AlBN2 (#156), neutral boron-on-aluminum antisite (BAl) (site 2 of 2), biaxial ε∥ = -2%, (0001) plane in the ordered lattice's basis, cell size 32 atoms, μi at pure-element values
functional: DFT (PBE)
remark: doubtful: it includes the strain energy of another functional's geometry
defect formation energy: -0.41 eV

CoAl2 (P-3m1), neutral Co-on-Al antisite, 27-atom cell, Co-rich
functional: PET-OMat-S (machine-learned potential)
defect formation energy: -0.18 eV

TaSnS3Se (#6)
functional: r2SCAN+rVV10
remark: doubtful: it includes the strain energy of another functional's geometry
formation energy: -0.82 eV atom⁻¹

Si8GeC7 (#6)
functional: DFT (PBE)
density of states N(E) averaged over approximately EF ± 0.4 eV: 0.109 states/eV per atom

Pb2ZrTiO6 (Amm2)
functional: HSEsol
calculated energy band gap: 3.20 eV

HfMoCN (P3m1), (11-20) surface, 9.0 Å film
functional: r2SCAN meta-GGA
remark: doubtful: it includes the strain energy of another functional's geometry
γ_surf: 2.76 J/m2

Al2PSb (P3m1), (11-20) surface, 18.4 Å film
functional: r2SCAN meta-GGA
mean nearest-neighbour (NN) spacing: 2.434 Å
slab thickness between the outermost nuclei: 17.50 Å
closest atom–atom distance: 2.303 Å

SnSSe (#164)
functional: HSE06 hybrid DFT
calculated widest DOS gap near the Fermi level EF: 1.487 eV
calculated occupied-unoccupied gap: 1.487 eV
measured: SnSSe (alloy, P-3m1): band gap 1.59 eV (nanostructure, diffuse reflectance)

HfZrN2 (#123), (1 1 0)-oriented surface, film 9.1 angstroms in thickness
functional: DFT-LDA
workfunction: 2.56 eV

SnPtSe4 (#10)
functional: optB88-vdW
density of states N(E) averaged over approximately EF ± 0.4 eV: 0.137 states/eV per atom

Ni, film, in (0001) orientation,, approximately 10 Å thick, with Co on the outermost Ni sites
functional: vdW-DF2
density of states N(E) averaged over approximately EF ± 0.2 eV: 1.356 states/eV per atom
degree of spin polarisation around EF: -77.89 %
maximum site-projected spin moment: 1.726 μB

GeSiCSn (#156), (11-20)-oriented surface, film 5.6 angstroms in thickness
functional: DFT (PBEsol)
γ_surf: 1.08 J/m2

EuGe2-type CaSi2, neutral carbon interstitial (C_{i}), calcium-rich, 27 atoms/cell
functional: AM05
remark: doubtful: it includes the strain energy of another functional's geometry
defect formation energy: 1.88 eV

Hf2S3Se (#156), neutral interstitial sulfur (S_{i}), simulation box of 24 atoms
functional: HSE06 hybrid DFT
calculated widest DOS gap near the Fermi level EF: 1.436 eV
calculated occupied-unoccupied gap: 1.436 eV

LaB12 (#225)
functional: PBE+D3
density of states N(E) averaged over approximately EF ± 0.4 eV: 0.082 states/eV per atom

Al4Sb3P (#111), neutral phosphorus-on-aluminum antisite (PAl), -1% biaxial strain in the (001) plane, 32-atom supercell
functional: DFT (PBEsol)
calculated widest DOS gap near the Fermi level EF: 0.354 eV
calculated occupied-unoccupied gap: 0.354 eV

K2MoO4 (#12)
functional: r2SCAN meta-GGA
lattice parameter a: 12.36 Å
length of lattice vector b: 6.051 Å
length of lattice vector c: 7.517 Å
theoretical density: 3.120 g/cm³
mean nearest-neighbour (NN) spacing: 2.033 Å
angle β between the conventional lattice vectors a and c: 115.6 deg
measured: a = 12.348, b = 6.081, c = 7.538 Å (X-ray diffraction, on the paper's own axes), density 3.105 g/cm³ (monoclinic, X-ray powder diffraction)

AlCo3 (Pm-3m)
functional: DFT (PBE)
density of states N(E) averaged over approximately EF ± 0.4 eV: 1.460 states/eV per atom
degree of spin polarisation around EF: -73.92 %
maximum site-projected spin moment: 1.330 μB
ΔE_mix vs. Fm-3m Al and Fm-3m Co: -184.3 meV atom⁻¹

CuAgI2 (#115)
functional: WC
atomic volume: 29.7 Å³ per atom

Ta3Ge5Si (#5), (0 0 1)-oriented surface, film 6.8 angstroms in thickness
functional: r2SCAN meta-GGA
density of states N(E) averaged over approximately EF ± 0.2 eV: 0.587 states/eV per atom

TaNiAl2 (I-4m2)
functional: DFT-LDA
atomic volume: 14.1 Å³ per atom

BaCa2Sb2 (#164), (11-20)-oriented surface, film 10.2 angstroms in thickness
functional: HSE06@PBE
ionization energy: 4.07 eV

AlGa2As2Sb (P1)
functional: AM05
direction-averaged hole mass mh (harmonic mean): 0.094 m0
mixing enthalpy with respect to Imm2 Ga3As2Sb and Imm2 Al3As2Sb: 5.058 meV atom⁻¹

Mg3Cd3S3Te2Se (#157), neutral tellurium-on-sulfur antisite (TeS), pure-element reservoirs, 36-atom supercell
functional: r2SCAN meta-GGA
remark: doubtful: it includes the strain energy of another functional's geometry
defect formation energy: 0.57 eV

HgZnSSe (#156), (11-20)-oriented surface, film 4.0 angstroms in thickness
functional: DFT (PBEsol)
γ_surf: 0.20 J/m2

CrSi2-type TaGe2, (0001)-oriented surface, film 9.1 angstroms in thickness
functional: vdW-DF-cx
workfunction: 4.53 eV

AuCu3-type LuPd3
functional: rev-vdW-DF2
density of states N(E) averaged over approximately EF ± 0.2 eV: 0.561 states/eV per atom
average electron speed at the Fermi level: 4.182 10⁵ m/s

AgAuCuSn (P3m1), (11-20) surface, 8.4 Å film
functional: PBE+D3
workfunction: 4.48 eV

In2AlP2As (#156), (11-20)-oriented surface, film 8.3 angstroms in thickness
functional: DFT (PBE)
calculated Eg (direct): 1.393 eV

La2AgCuSe4 (#28)
functional: DFT (PBEsol)
formation energy: -1.30 eV atom⁻¹

ZrMoN2 (#187), (11-20)-oriented surface, film 7.4 angstroms in thickness
functional: DFT (PBEsol)
workfunction: 3.77 eV

ScInN2 (#123), (1 1 0)-oriented surface, film 6.8 angstroms in thickness
functional: r2SCAN meta-GGA
ionization energy: 3.83 eV